CsHS (I4/m): theory against experiment

Lattice constant c: calculated: DFT-HSE06 9.222 Å; DFT-r2SCAN 9.173 Å | measured: 9.024 Å (powder diffraction)
Lattice constant a: calculated: DFT-HSE06 8.366 Å; DFT-r2SCAN 8.29 Å | measured: 8.202 Å (powder diffraction)